Computed values

Q: What does PBE0 give for CdHgZn2Se4 in P-42m?
A: The calculated electronic band gap is 1.90 eV.

Q: What does PBEsol give for SrLa2Au in P4mm?
A: The crystallographic density D_x is 7.237 g/cm³, the mean nearest-neighbor separation is 3.287 Å, the a is 3.763 Å, the c lattice constant is 9.113 Å and the average distance from the Au site to its 8 nearest neighbors is 3.219 Å.

Task: estimate the HSE06 result for HfTi2GeO8 in P2/m.
Answer: V/N 10.6 A^3/atom

Q: What does HSE06 give for Ce2N2Se in P-3m1 (-3% biaxial strain parallel to (0001))?
A: The strain perpendicular to the (0001) plane is 2.386 %.

Task: estimate the LDA result for HgSn3S2Te2 in Cm.
Answer: DOS within ~0.4 eV of E_F 0.154 states/eV per atom

Q: What does SCAN give for Ti2PtPdGa2 in P-6m2?
A: The V/N is 14.9 A^3/atom.

Task: estimate the PBEsol result for calcium pyrotantalate in C2/m.
Answer: lowest Γ-point phonon frequency excluding acoustic modes (imaginary reported as negative) 67.57 cm^-1, average ε_∞ 3.433 and orientationally averaged refractive index in the long-wavelength limit 1.853

Task: estimate the r2SCAN result for HfW in P4/nmm.
Answer: DOS within ~0.2 eV of E_F 1.217 states/eV per atom, avg. Fermi velocity v_F 3.296 10⁵ m/s, direction-averaged Drude plasma frequency 5.151 eV, intraband plasma frequency ω_p (E ∥ ab) 5.705 eV, Drude plasma frequency for light polarized along c 3.808 eV and product of resistivity and electron mean free path, averaged over directions 7.650 10⁻¹⁶ Ω m²

Q: What does vdW-DF2 give for VSbO5 in P4/nmm?
A: The harmonic mean of the directional hole effective masses is 1.746 m₀.

Q: What does HSE06 give for LaCo2Ga in R-3m?
A: The DOS within ~0.2 eV of E_F is 0.409 states/eV per atom, the spin polarization ratio near the Fermi energy is -10.90 %, the Hill shear modulus is 32.62 GPa, the Young's modulus E in the Hill approximation is 84.81 GPa, the elastic stiffness c11 is 166.5 GPa and the elastic stiffness c12 is 44.58 GPa.

Task: estimate the B3PW91 result for KScSe2 in R-3m.
Answer: calculated lowest direct band-gap energy E_dir 3.431 eV

Q: What does r2SCAN+rVV10 give for Hf2TiMnAl3 in P6mm (remark: doubtful)?
A: The magnetic moment is 0.31 μB/atom.

Task: estimate the HSE06+BSE result for lithium zinc orthophosphate in I-4 (-0.5% strain applied along the [100] axis).
Answer: exciton binding energy (lowest direct state) 1.257 eV, first bright exciton energy E_X 5.891 eV and n_BSE(589 nm) 1.696

Task: estimate the PBEsol result for Ta2Si3C5 in P3m1.
Answer: V/N 11.8 A^3/atom

Q: What does rVV10 give for HfSn2S4Se2 in Cm (-1.2% biaxial strain parallel to (001))?
A: The lowest Γ-point phonon frequency excluding acoustic modes (imaginary reported as negative) is 40.70 cm^-1.

Q: What does r2SCAN give for ScInAl2N4 in P2/m (remark: without LO-TO splitting)?
A: The highest optical phonon frequency at Γ is 680 cm^-1.

Q: What does PBEsol give for Hf3TiC2Si2 in P3m1?
A: The electron-phonon resistivity at 300 K is 21.0 μΩ-cm.

Q: What does HSEsol give for HfNi2Si2 in I4/mmm (at 5 GPa)?
A: The calculated electronic band gap is 0.00 eV.

Task: estimate the TASK result for Tl2HfBr2I4 in C2/m.
Answer: harmonic mean of the directional hole effective masses 1.249 m₀

Task: estimate the LDA result for Nb3Se in Pm-3n.
Answer: V/N 16.2 A^3/atom

Task: estimate the LDA result for MgPt2Al in P4/mmm.
Answer: DOS within ~0.2 eV of E_F 0.234 states/eV per atom

Q: What does PBEsol give for NaH2N in Pmmn?
A: The V/N is 9.4 A^3/atom.
As measured, NaH2N (Fddd) has a volume of 11.79 Å³/atom (diffraction).

Q: What does PET-MAD-S 1.6 (machine-learned potential) give for chalcopyrite CdGeP2 in I-42d?
A: The formation energy is -0.17 eV atom⁻¹.
Experimentally, it has a formation enthalpy of -97.2 kJ/mol.

Task: estimate the mBEEF result for MoInZn2 in P4/mmm (remark: doubtful).
Answer: avg. Fermi velocity v_F 6.075 10⁵ m/s

Q: What does PBEsol give for pyrite-type zinc disulfide?
A: The V/N is 17.0 A^3/atom.

Task: estimate the r2SCAN result for zinc silicon nitride in R3m (at 2.5 GPa).
Answer: a 3.042 Å, c lattice constant 15.49 Å, crystallographic density D_x 4.874 g/cm³, mean nearest-neighbor separation 1.769 Å, shortest N–neighbor distance in the first coordination shell 1.640 Å and longest N–neighbour distance in the first coordination sphere 2.090 Å

Task: estimate the PBEsol result for CrRu2In in R-3m (remark: not the ground state).
Answer: elastic stiffness c33 361.3 GPa, elastic stiffness c44 82.73 GPa, highest Γ-point phonon frequency of the simulation cell 252.9 cm^-1, maximum local spin moment 1.618 μB, polycrystalline Poisson's ratio ν (Hill average) 0.331 and polycrystalline longitudinal sound velocity 5.653 km s⁻¹

Q: What does r2SCAN-L give for GeTaSi2C3Sn in Cm (remark: doubtful: it includes the strain energy of another functional's geometry)?
A: The formation energy is 0.35 eV atom⁻¹.

Q: What does MACE-MPA-0 (machine-learned potential) give for Ta8Ni3C in P422?
A: The lowest Γ-point phonon frequency excluding acoustic modes (imaginary reported as negative) is -65.82 cm^-1.

Q: What does HSE06 give for MnNi3Ga2 in P-3m1 (+1.5% biaxial strain parallel to (0001))?
A: The calculated electronic band gap is 0.00 eV.

Task: estimate the r2SCAN result for VW3N4 in Amm2.
Answer: DOS within ~0.2 eV of E_F 0.501 states/eV per atom

Q: What does r2SCAN give for Zr4SnC2Se in P-6m2?
A: The electron-phonon resistivity at 300 K is 29.3 μΩ-cm.